Calculated properties

crystal & space group & case & measured & method & calculated E$_{g}$ [eV] \\
\hline
rhombohedral Al$_{2}$SeS & R3m & pressure: 6 GPa & - & HSE06@PBE & 1.49 \\
PbTiO3 & Amm2 & +2% biaxial strain in the (001) plane, other dimensions held & - & GW (G₀W₀@PBE) & 4.13 \\
hexagonal ScPbPBr$_{2}$ & P-6m2 & - & - & hybrid DFT (HSE06) & 1.70 \\
cubic Ga$_{4}$As$_{3}$P & P-43m & same cell size and shape as In$_{4}$As$_{3}$P & Ga4As3P (alloy, F-43m): band gap 1.72 eV (film, photoluminescence) & DFT (r2SCAN) & 0.00 \\